Calculations on NaIrSe2 (#164) with PBEsol (remark: doubtful) yield a static k value of 14.7. With r2SCAN, we obtain for RbBa2TlI6 (#146) a density of 4.077 g cm⁻³, a mean nearest-neighbour (NN) spacing of 3.469 Å, an a-axis length of 8.987 Å, a c-axis length of 23.16 Å and a ⟨d⟩ from the Rb site to its 6 NNs of 3.699 Å. With WC, we obtain for Sn4Se3Te (R-3m) (+0.75% biaxial strain in the (0001) plane) a calculated VBM–CBM gap of 0.00 eV. Calculations on BaSiN2 (#122) ((110) in-plane biaxial strain of +2.4%) with GW (G₀W₀@r2SCAN) yield a calculated VBM–CBM gap of 3.23 eV. In experiments on unstrained BaSiN2 (Cmce), the optical gap is 4.1 eV (roughly, at an unstated temperature). With HSE06, we obtain for InAlS3 (R3c) a calculated smallest direct gap of 2.701 eV. Calculations on Ca2LaNi (P4mm) with PBEsol+DMFT yield a long-time d-shell moment in the paramagnet (maximum over sites) of 0.059 μB, a largest instantaneous d-shell magnetic moment of 0.977 μB and a quasiparticle mass renormalisation of 1.078. Calculations on Ca2Zn3Se5 (R3m) with AM05 yield an effective mass of electrons of 0.15 mₑ. With PBEsol, we obtain for Li4PoTe (P4/mmm) an ω_max(Γ) of the simulation cell of 388.4 cm-1 and a mixing enthalpy with respect to Fm-3m Li2Po and Fm-3m Li2Te of 2.120 meV/atom. Calculations on KNaCu2Se2 (P-3m1) (-3% biaxial strain in the (0001) plane, other dimensions held) with HSE06 (remark: without LO-TO splitting) yield a highest phonon wavenumber at q = 0 (without LO–TO splitting) of 238 cm-1. Calculations on WNi3 (#223) with LDA yield an enthalpy of formation of -0.10 eV/atom. Calculations on Si5C (#156) ((0001) in-plane biaxial strain of -0.8%) with optPBE-vdW yield a cell volume per atom of 17.0 Å3/atom. With PBEsol, we obtain for LiAu2BiCl6 (#148) (remark: doubtful) a directional harmonic mean hole mass ⟨1/mh*⟩⁻¹ of 1.647 mₑ. With PBEsol, we obtain for NbSi2C3 (#119) (remark: without LO-TO splitting) a highest phonon wavenumber at q = 0 (without LO–TO splitting) of 778 cm-1. With HSE06, we obtain for Cs2BaSrF6 (Fm-3m) a calculated VBM–CBM gap of 7.73 eV. Calculations on YRh2GeAs (#107) with r2SCAN (remark: without LO-TO splitting) yield a highest phonon wavenumber at q = 0 (without LO–TO splitting) of 275 cm-1. Calculations on PtAlSn (#216) with PET-OMAD-S (machine-learned potential) yield a softest optical mode frequency at q = 0 (negative if unstable) of 162.8 cm-1. With BLYP, we obtain for ordered Cs0.5Na0.5GeH3 (#6) a calculated VBM–CBM gap of 2.41 eV. Calculations on As2SSe2 (#166) ((0001) in-plane biaxial strain of -1.5%) with PBE0-1/3 yield a calculated VBM–CBM gap of 1.77 eV. Experiment gives unstrained As2SSe2 (amorphous) an optical gap of 1.62 eV (298 K, glass; edge at 15% transmission, 0.178 cm thick (absorption about 8 cm-1), optical transmission). Calculations on W2Ti2S7Se (P3m1) with r2SCAN+D3(BJ) yield a density of 5.638 g cm⁻³, a mean nearest-neighbour (NN) spacing of 2.422 Å, an a-axis length of 3.254 Å, a c-axis length of 24.63 Å and a ⟨d⟩ from the Ti site to its 6 NNs of 2.434 Å. Calculations on ScSb2Se4Br (#12) with r2SCAN+D3(BJ)-ATM yield an average ε∞ of 9.197 and an orientationally averaged refractive index in the long-wavelength limit of 3.033. With rev-vdW-DF2, we obtain for Al3Ni2 (Cmmm) (remark: doubtful: it includes the strain energy of another functional's geometry) an enthalpy of formation of -0.54 eV/atom. In experiments on Al3Ni2 (P-3m1), the formation enthalpy is -67.5 kcal/mol (298 K). Calculations on PtPdGeSi (#31) with HSE06 yield an enthalpy of formation of -0.67 eV/atom. Calculations on AuAlS2 (#140) (at the lattice parameters of InAlS2) with PET-OMat-S (machine-learned potential) (remark: without LO-TO splitting) yield a highest phonon wavenumber at q = 0 (without LO–TO splitting) of 451 cm-1. Calculations on LaScS2 (P4/mmm) with r2SCAN+rVV10 yield a density of states within about 0.2 eV of the Fermi energy of 0.638 states/eV per atom and a ⟨vF⟩ of 5.734 10⁵ m/s. Calculations on zinc blende tin carbide with PET-OMAD-S (machine-learned potential) yield a cell volume per atom of 15.9 Å3/atom. With HSE06, we obtain for HgCdSTe (P3m1) a calculated smallest direct gap of 0.350 eV. With r2SCAN, we obtain for In3Ga2P3As2 (Imm2) (+2% biaxial strain in the (001) plane) a softest optical mode frequency at q = 0 (negative if unstable) of 52.90 cm-1. Calculations on MgSrCu2 (P63/mmc) with PET-OMat-S (machine-learned potential) yield a softest optical mode frequency at q = 0 (negative if unstable) of 43.83 cm-1. With WC, we obtain for ordered Zn0.5Cd0.5N6 (#1) (remark: doubtful: it includes the strain energy of another functional's geometry) an enthalpy of formation of 0.40 eV/atom. Calculations on AlB2-type TaB2 (P6/mmm) (-3% uniaxial strain along [11-20]) with r2SCAN yield a cell volume per atom of 9.0 Å3/atom. As measured, unstrained TaB2 (P6/mmm) has a volume of 8.93 Å³/atom (diffraction). With r2SCAN+rVV10, we obtain for Sr3Al2O6 (tristrontium aluminate) (#139) an enthalpy of formation of -3.24 eV/atom. As measured, Sr3Al2O6 (Pa-3) has a formation enthalpy of -3544.7 kJ/mol (298 K). Calculations on Li3NbS3Te (#160) ((0001) in-plane biaxial strain of -1%) with r2SCAN yield an out-of-plane strain ε⊥ for the (0001) orientation of 1.070 %.